Calculated properties

Calculations on a 2:1 mixed CH3/OH monolayer on −1% strained Ge(111) with GGA-PBEsol yield a grafting energy of 0.321 eV per site.
Calculations on orthorhombic yttrium fluoride (space group Pnma) with r²SCAN yield a crystallographic density D_x of 5.06 g/cm^3, a formation energy with respect to competing phases of -1051 meV/atom and a cohesive energy of 6.18 eV per atom. Measurements on it find a density of 5.069 g/cm³ and a cohesive energy of 6.14 eV per atom (heats of formation).
Calculations on Pd(100)|NiO|MgO at +1.45% strain with VASP (PBE+U) yield a work function Φ of 3.19 eV, an E_order of 35.3 meV and a work of separation of 0.786 J/m2.
With r2SCAN+rVV10, we obtain for a (111)-oriented full-Heusler YPd2Pb surface an E_surf of 1.38 J/m2.
Calculations on calcium ferrate(IV) (CaFeO3) (space group Imma) with r²SCAN (remark: the magnetic order is undecided) yield a net magnetization of 0.77 μB per atom.
Calculations on Sr2TiSiO6 (space group Fm-3m) with r²SCAN yield a net magnetization of 0.00 μB per atom.
With GGA-PBEsol, we obtain for Tb2Mg3Ni3 (space group Cmmm) a formation energy from the elements of -0.18 eV per atom.
With DD-r2SCANH with spin-orbit coupling, we obtain for delafossite silver gallium oxide (space group R-3m) a calculated band-gap energy of 2.51 eV. When it is measured, the band gap is 2.5 eV (3-layer polytype, powder, diffuse reflectance).
With r²SCAN, we obtain for CaGa2O4 (space group P21/m) a crystallographic density D_x of 4.92 g/cm^3, a formation energy with respect to competing phases of 19 meV/atom and a cohesive energy of 5.17 eV per atom.
Calculations on Li2PdO2 (space group Immm) with GW (G0W0@r2SCAN) yield a calculated band-gap energy of 3.34 eV.
Calculations on the (111) surface of Pt5PbP (space group P4/mmm) with r²SCAN yield an E_surf of 1.02 J/m2.
With r2SCAN+U, we obtain for a neutral missing oxygen atom in TlMnSbO6 (space group P312) a change in total cell magnetization due to one vacancy of 0.00 Bohr magnetons.
With PET-MAD, we obtain for the (011) surface of La2Ni2Zn (space group Immm) a transition-state energy for NH3 dissociation (MLIP energies and geometries) of -0.35 eV, a non-dissociative NH3 adsorption energy for structures optimised and evaluated with a machine-learning interatomic potential of -0.69 eV and a dissociative adsorption energy of NH3 with fragments on neighboring sites, relaxed and evaluated with a machine-learned potential of -1.94 eV.
With r2SCAN+rVV10, we obtain for ZrPtAu (space group Cmcm) a net magnetization of 0.00 μB per atom.
With GGA-PBE, we obtain for BaIrSi (space group P4/nmm) a V/N of 28.4 Å^3/atom.
With r²SCAN, we obtain for Ba3Ca3IrPt2 (space group P-62m) a V/N of 29.7 Å^3/atom.